Computed values

- Cu2TlSe2 [I4/mmm]: r²SCAN+SOC theoretical electronic band gap 0.0 eV
- HfO2 [Pca21], (100) surface, 5.2 Å film: rVV10 theoretical electronic band gap 4.0 eV; vs expt.: bulk HfO2 (phase not stated): band gap = 5.68 eV (approximate value)
- barium tin sulfide BaSnS$_2$ [P2$_1$/c, no. 14], (010) facet, 18.0 Å film: r²SCAN theoretical electronic band gap 2.0 eV; vs expt.: bulk BaSnS2 (monoclinic, P21/c): band gap = 2.4 eV
- Cs2Se [Pnma], (001) surface, 10.7 Å film: HSE06@PBE theoretical electronic band gap 2.3 eV
- gallium aluminum phosphide Ga$_2$AlP$_3$ [P3m1, no. 156], (11-20) facet, 5.8 Å film: HSE06@PBE theoretical electronic band gap 1.1 eV
- BAs [P63/mmc], sheet, 3 layers: HSE theoretical electronic band gap 0.3 eV; vs expt.: bulk BAs (cubic (zinc blende), F-43m): band gap = 1.82 eV (single crystal, 300 K, UV-visible absorption)
- intermetallic Fe$_3$Co$_3$IrIn [Pmmm, no. 47]: GGA-PBEsol theoretical electronic band gap 0.0 eV
- Sn$_4$Te$_3$S$_3$Se$_2$, 2D slab: GGA-PBEsol theoretical electronic band gap 0.0 eV
- PtS$_2$ (platinum disulphide) [P-3m1, no. 164], 2D slab, 3 layers: HSE theoretical electronic band gap 1.1 eV; vs expt.: PtS2 (1T layered, P-3m1): band gap = 1.03 eV (few layers, film, 3.8 nm, 77 K, STS)
- NaMgF$_3$ (sodium magnesium trifluoride) [Pnma, no. 62], (001) facet, 5.4 Å film: r²SCAN theoretical electronic band gap 6.5 eV
- indium gallium aluminum phosphide In$_2$GaAl$_3$P$_6$ [P31m, no. 157]: HSE06@PBE theoretical electronic band gap 2.2 eV
- Al$_2$AsSb(11-20) surface [P3m1, no. 156], 8.4 Å film: HSE06@PBE theoretical electronic band gap 1.9 eV
- In$_5$P$_4$As(11-20) surface [R3m, no. 160], 8.5 Å film: PBE0+D3(BJ)-ATM theoretical electronic band gap 2.4 eV
- indium gallium aluminum arsenide InGaAlAs$_3$ [P3m1, no. 156], (11-20) facet, 4.1 Å film: GGA-PBEsol theoretical electronic band gap 1.6 eV
- gallium aluminum oxide Ga$_3$AlO$_6$ [R3, no. 146]: PBE0@PBE theoretical electronic band gap 5.8 eV; vs expt.: Al0.5Ga1.5O3 (alloy, monoclinic beta, C2/m): band gap = 5.15 eV (film, XPS energy loss onset)
- magnesium yttrium carbide MgY$_2$C$_2$ [P-6m2, no. 187], (11-20) facet, 7.5 Å film: r²SCAN theoretical electronic band gap 0.2 eV
- PdTeSe(11-20) surface [P3m1, no. 156], 3.9 Å film: r²SCAN+rVV10 theoretical electronic band gap 0.7 eV
- rock-salt LaS [Fm-3m], (001) surface, 17.4 Å film: GGA-PBEsol theoretical electronic band gap 0.0 eV; vs expt.: bulk LaS (Fm-3m): band gap = 0 eV (a metal, no gap)
- diamond (carbon): GGA-PBE theoretical electronic band gap 4.1 eV; vs expt.: band gap = 5.5 eV (diamond, 298 K)
- Sb$_4$Se$_3$S$_3$ [Pmn2$_1$, no. 31]: r²SCAN+D3(BJ) theoretical electronic band gap 1.1 eV; vs expt.: Sb4Se3S3 (alloy, Pnma): band gap = 1.33 eV (nanostructure, optical absorption)
- titanium vanadium silicide TiVSi$_4$ [Pm, no. 6]: r²SCAN+D3(BJ) theoretical electronic band gap 0.0 eV
- BiTeI (bismuth tellurium iodide) [P3m1, no. 156]: HSE06@PBE theoretical electronic band gap 1.7 eV; vs expt.: band gap = 0.36 eV (trigonal polar layered, optical spectroscopy)
- indium gallium aluminum oxide InGa$_2$AlO$_6$ [Cm, no. 8]: r²SCAN theoretical electronic band gap 2.5 eV
- SnSeS [P1, no. 1], 2D slab, 1 layer: HSE06@PBE theoretical electronic band gap 1.8 eV; vs expt.: SnSeS (alloy, P-3m1): band gap = 1.59 eV (nanostructure, diffuse reflectance)